Computed values

MoLi2Ag2O4 [C2/m, monoclinic] was studied in HISS, where its calculated E_gap equals 0.0 eV. GaHgCl4 [P-1, triclinic] (uniaxial strain ε = -1.2% along [100]) was studied in SCAN+rVV10, where its calculated minimum direct energy gap equals 3.299 eV. Within MACE-MPA-0 (machine-learned potential), SnHf4BN4 [I4/m, tetragonal] (remark: without LO-TO splitting) is found to have a highest-frequency Γ mode without LO–TO splitting of 561 cm^-1. Ba2In2O5 [P21/c] was studied in DFT-LDA (remark: doubtful), where its harmonic average of the effective mass of holes over crystal directions equals 3.347 m₀. Ta3NaK2O9 [P-3m1, trigonal] was studied in r2SCAN meta-GGA, where its calculated minimum direct energy gap equals 2.535 eV. Within PET-OMAD-S+D3(BJ) (machine-learned potential), AlPSiS [P3m1, trigonal] is found to have a ΔEf of -0.5 eV atom⁻¹. As measured, ZrBa2O4 (I4/mmm) has a = 4.205, c = 13.587 Å (diffraction). Within HSE06 hybrid DFT, Ruddlesden-Popper ZrBa2O4 is found to have a lattice parameter a of 4.187 angstrom, a cell length c of 13.42 angstrom, a calculated density of 6.069 g/cm³, an average nearest-neighbour interatomic distance of 2.249 angstrom and a longest Ba–neighbour distance in the first coordination sphere of 2.964 angstrom. In the lab, Ni2GeO4 (Fd-3m) shows an ordered moment of 2.2 μB (spinel, for Ni, neutron diffraction). Within HSE06 hybrid DFT, spinel Ni2GeO4 is found to have a highest spin moment of any atom of 1.712 μ_B. Sn9Si7 [P3m1] (+0.75% biaxial strain in the (0001) plane) was studied in DFT (PBEsol), where its N(E) within ~0.4 eV of EF equals 0.177 states/eV per atom, its strain energy per atom equals 1.128 meV atom⁻¹ and its average in-plane normal stress (+ tensile, − compressive) equals 0.808 GPa. Within sX-LDA, Bi2Pb2NaRb [P3m1, trigonal] is found to have a calculated E_gap of 0.0 eV. TiCu2BaS4 [I222, orthorhombic] (3 GPa) was studied in r2SCAN meta-GGA, where its calculated E_gap equals 0.7 eV. PtCo2CrN [P4/mmm, tetragonal] was studied in SevenNet-l3i5 (machine-learned potential), where its volume per atom equals 11 Å^3/atom. Pb13Sn2Si [P3m1, trigonal] was studied in r2SCAN meta-GGA, where its ΔEf equals 0.2 eV atom⁻¹. Within r²SCAN+rVV10, Ge5S3Te2 [Immm, orthorhombic] is found to have a ΔEf of -0.1 eV atom⁻¹. Within PET-OMat-S (machine-learned potential), Mg2GeSiN4 [I-42m, tetragonal] is found to have a volume per atom of 11 Å^3/atom. PtTe2 [P6_3/mmc, hexagonal] was studied in RPA@r²SCAN, where its E − E_1T equals 315.2 meV atom⁻¹. CuBaO2 [Cmmm, orthorhombic] (uniaxial strain ε = +0.8% along [010]) was studied in WC, where its calculated E_gap equals 0.0 eV. In3Au12Fe [P4/mmm, tetragonal] was studied in HSE06 hybrid DFT, where its calculated E_gap equals 0.0 eV. Within MACE-MPA-0 (machine-learned potential), Nb7Si [I4/mmm] (remark: without LO-TO splitting) is found to have a highest-frequency Γ mode without LO–TO splitting of 255 cm^-1. Within DFT (PBEsol), Ti3Nb3C4 [P3m1] (on the lattice of Ti3Cr3C4) is found to have a N(E) within ~0.2 eV of EF of 0.412 states/eV per atom. GaCoY3S7 [P6_3, hexagonal] (↑↓↑↓ spin stacking of (0001) planes) was studied in SOGGA (remark: doubtful: it includes the strain energy of another functional's geometry), where its relative energy (reference: run with ferromagnetic initial moments) equals -325.2 meV per Co atom. Within HSE06 hybrid DFT, Cu2Pd5Sb [I4/mmm, tetragonal] is found to have a calculated E_gap of 0.0 eV. Within r2SCAN meta-GGA, NiPdCoSi6 [P3m1, trigonal] is found to have a lattice parameter a of 3.826 angstrom, a cell length c of 9.702 angstrom, a calculated density of 5.301 g/cm³ and an average nearest-neighbour interatomic distance of 2.308 angstrom. Within MACE-MPA-0 (machine-learned potential), Al5AgCo4 [P4/mmm, tetragonal] is found to have a bulk modulus of 162 GPa.